Calculated properties

According to PW91, Cs_i^0 in B2 CsI (32-atom cell) has a calculated maximum gap around the Fermi energy of 3.597 eV and a calculated ε(lowest unoccupied) − ε(highest occupied) of 0.000 eV. When undoped CsI (Pm-3m) is measured, the band gap is 6.2 eV.

According to PET-OMAD-S (machine-learned potential), orthorhombic CuTi (Pnma) has an arithmetic mean of the Voigt and Reuss shear moduli of 46.60 GPa, an E_Hill of 124.8 GPa, a Hill-averaged Poisson ratio of 0.340, an isotropic aggregate VP of 5.348 km/s, a polycrystalline transverse sound velocity of 2.636 km/s and a Debye characteristic temperature from elastic data of 367.4 K. In experiments on Cu0.5Ti0.5 (alloy, amorphous), the Debye temperature is 326 K (calorimetric, melt-spun ribbon, from low-temperature T^3 term, pulse calorimetry). In experiments on CuTi (amorphous), the Young's modulus is 98.6 GPa (metallic glass) and the Poisson's ratio is 0.36 (293 K).

At the EAM (force field) level, a (110) slab of tetrataenite (FeNi) (5.2 Å film) shows a surface energy per unit area of 1.9 J/m².

According to r2SCAN, a sheet of Ti2SnZrSe8 (remark: doubtful: it includes the strain energy of another functional's geometry) has a ΔE_mix vs. isostructural 2D ZrTiSe4 and 2D SnTiSe4 of 9.158 meV/atom.